PBEsol predicts that the hafnium molybdenum silicide HfMoSi4 (space group Cmme) (remark: doubtful) has a density of states within about 0.4 eV of the Fermi level of 0.298 states/eV per atom.

PET-OMat-S (machine-learned potential) gives the yttrium indium nitride YInN2 (space group Cm) a bulk modulus of 150 GPa.

HSE06@PBE predicts that a free-standing 2D crystal of Sb2 Se1 Te2 (+2.25% in-plane biaxial strain) (remark: doubtful) has an electron affinity of 4.73 eV.

RPBE predicts that a free-standing 2D crystal of titanium selenide TiSe2 has a work function of 5.27 eV.

PBEsol predicts that T2-W5B2Si has a density of 16.06 g/cm³, a mean distance to the nearest neighbour of 2.330 Å, a lattice constant a of 6.044 Å, a lattice constant c of 10.97 Å and a mean distance from the W site to its first shell of neighbours of 2.564 Å.

PBE predicts that Pt2PdNiSi4 (space group Pm) (at 8 GPa) has a longest distance from Pt to its first shell of neighbours of 2.853 Å and a change in volume of -4.221 %.

PBE+D3(BJ) gives ordered SnS1.25Se0.75 (space group Cm) (Cm-ordered, unlike-pair fraction 46%) a density of 5.084 g/cm³, a mean distance to the nearest neighbour of 2.619 Å, a lattice constant a of 24.45 Å, a lattice constant b of 3.734 Å, a lattice constant c of 6.456 Å and a β of the conventional cell of 104.9 °.

LDA predicts that galena (PbS) has a volume of 25.1 Å³ per atom. In experiments on it, the volume is 25.98 Å³/atom (200 K, diffraction).

PBE predicts that As1 Br1 Cu2 (space group P3m1) (+3% axial strain in the [11-20] direction) has a density of states within about 0.2 eV of the Fermi level of 0.405 states/eV per atom, a mean Fermi velocity of 4.650 10⁵ m/s, an energy relative to the unstrained cell of 1.027 meV/atom and a uniaxial stress, positive in tension of 0.549 GPa.

LDA gives Ag2In2SSe3 (space group C2) a density of 5.805 g/cm³, a mean distance to the nearest neighbour of 2.503 Å, a lattice constant a of 13.01 Å, a lattice constant b of 5.949 Å, a lattice constant c of 5.903 Å and a β of the conventional cell of 116.6 °.

PBEsol predicts that NbTiN2 (space group R3m) (on the lattice of HfTiN2) has a resistivity times mean free path, ρλ (along c) of 11.07 10⁻¹⁶ Ω m².

PBEsol gives C2 Si1 Ti1 (space group P3m1) (-1.5% isotropic strain within the (0001) plane) a lowest optical phonon at the zone centre (negative if imaginary) of 72.52 cm⁻¹.

r2SCAN predicts that a sheet of W2Mo2S5Se3 (+3.6% uniaxial strain in its plane, at right angles to a shortest lattice vector) has a mean electron mass of 0.37 electron masses.

PBEsol predicts that a free-standing 2D crystal of gallium telluride GaTe (+3% in-plane biaxial strain) (remark: without LO-TO splitting) has a top optical phonon of 274 cm⁻¹.

MACE-MPA-0 (machine-learned potential) gives the indium scandium oxide InScO3 (space group R32) (remark: without LO-TO splitting) a top optical phonon of 590 cm⁻¹.

PBEsol predicts that the Ru-Pt-Ag-Al compound Ru2PtAgAl (space group I4mm) (+3% axial strain in the [110] direction) has a mean transverse strain of -1.034 %.